Compound & Space group & Case & measured & Functional & Remark & Computed band gap [eV] \\
\hline
Li$_2$Ga$_2$S$_2$TeSe & C2, monoclinic & - & - & HSE06 & - & 3.37 \\
TiSiO$_4$ (titanium orthosilicate) & Cmmm, orthorhombic & - & - & HSE06 & - & 2.67 \\
MgZn$_2$S$_2$Te & Imm2, orthorhombic & uniaxial ε_[100] = -2.4%, ε$_⊥$ = 0 & - & HSE06 & - & 1.98 \\
Mg$_2$ZrCu & I4/mmm, tetragonal & - & - & HSE06 & - & 0.00 \\
ScGaN$_2$ & Cm, monoclinic & uniaxial ε_[010] = +2%, ε$_⊥$ = 0 & - & DD-r²SCANH & - & 3.21 \\
NiAg$_5$ & Cmmm, orthorhombic & biaxial ε$_∥$ = +1.5%, (001) plane & - & TM & - & 0.00 \\
Rb$_2$NaInCl$_4$ & P2/m, monoclinic & - & - & HSE06 & - & 3.90 \\
MgSnF$_6$ (magnesium hexafluorostannate) & Fm-3m, cubic & P = 16 GPa & - & HSE06 & - & 8.55 \\
NaScAg2Cl6 & R3 & -0.75% biaxial strain in the (0001) plane & - & r²SCAN & - & 3.05 \\
chalcopyrite CuGaS2 & I-42d & +1.5% biaxial strain in the (001) plane, other dimensions held & unstrained CuGaS2 (I-42d): band gap = 2.49 eV & evGW0@PBEsol & - & 1.71 \\
NiAuBi$_3$ & P2$_1$/m, monoclinic & sheared by +6.75% between the [010] and [001] axes & - & HISS & - & 0.00 \\
BaSrZnGa & R3m, rhombohedral & - & - & GGA-PBEsol & - & 0.00 \\
NiBi$_2$ & C2/m, monoclinic & uniaxial ε_[001] = +2.4%, ε$_⊥$ = 0 & - & GGA-PBEsol & - & 0.00 \\
Cu2ZnGeTe3S & Cm & - & - & HSE06 & - & 0.49 \\
Hf3Te5Se & R3 & on the lattice of Ti3Te5Se & - & HSE06 & - & 0.00 \\
MoVS$_2$Se$_2$ & P3m1, trigonal & P = 1 GPa & - & HSE06+D3(BJ) & doubtful & 0.25 \\
YRh & P21/m & - & - & GGA-PBEsol & - & 0.00 \\
Sr4SbPBr2 & I-4m2, #119 & at 2 GPa & - & HSE06 & - & 1.60 \\
Mg$_2$ZnP$_2$ & P3m1, trigonal & - & - & MN15 & - & 3.34 \\
Mg$_2$CdZnO$_4$ & Cm, monoclinic & - & - & HSE06 & - & 2.96 \\
wurtzite zinc monoselenide & - & sheared by +1.8% between the [11-20] and [1-100] axes & unstrained ZnSe (wurtzite, P63mc): band gap = 2.8 eV (300 K, direct) & r²SCAN & - & 1.88 \\
Sc$_2$InGaN$_4$ & Cm, monoclinic & - & - & r²SCAN & - & 1.83 \\
BaSrLa$_4$Ca$_2$O$_{10}$ & I422, tetragonal & - & - & HISS & - & 5.17 \\
Cu$_2$CdSnSe$_3$S & Cm, monoclinic & - & - & HSE03 & - & 0.63 \\
CdHgC$_4$N$_4$SeS$_3$ & P1, triclinic & - & - & HSE06 & - & 3.48 \\
B20 RuGe & P2$_1$3, cubic & uniaxial strain ε = -2% along [001] & unstrained RuGe (B20 cubic, P213): band gap = 0.15 eV (ceramic, electrical resistivity) & LAK & - & 0.16 \\
1T-platinum(IV) selenide & - & sheared by +0.75% between the [11-20] and [0001] axes & PtSe2 (1T, P-3m1): band gap = 0.62 eV (film, bilayer, scanning tunneling spectroscopy) & HSE06+D3(BJ) & doubtful: it relaxed to a cell whose proportions differ from the given one's by over 8% & 0.00 \\
Mg2Cd4SeSTe4 & Cm & - & - & GGA-PBEsol & - & 0.77 \\
TiAgB & Cmcm, orthorhombic & biaxial ε$_∥$ = +2.4%, (100) plane & - & SCAN & - & 0.00 \\
Al$_2$SnSe & I-42d, tetragonal & biaxially strained by +3% in the (110) plane, cell otherwise fixed & - & rVV10 & - & 0.45 \\
ScAlN$_2$ & Pmmn, orthorhombic & uniaxial strain ε = +3% along [100] & - & rSCAN & - & 1.30 \\
SrInAlTeSe$_3$ & Aem2, orthorhombic & - & - & DD-r²SCANH & - & 2.61 \\